Task: estimate the GLLB-SC result for Ge4SSe3 (space group P21) (+2.4% uniaxial strain along [010], other dimensions held).
Answer: calculated E_gap 1.73 eV
When GeS0.25Se0.75 (alloy, Pnma) is measured, the band gap is 1.27 eV (nanostructure, diffuse reflectance).

Task: estimate the revTPSS result for TiVSi4 (space group Amm2).
Answer: calculated E_gap 0.00 eV

Task: estimate the DFT-PBEsol result for dicalcium germanide (space group P63/mmc) (4 GPa).
Answer: calculated E_gap 0.00 eV

Task: estimate the HSE06@PBE result for rutile GeO2 (space group P42/mnm) (-1.5% uniaxial strain along [001]).
Answer: calculated E_gap 3.59 eV
Experimentally, unstrained GeO2 (rutile, P42/mnm) has a band gap of 4.68 eV.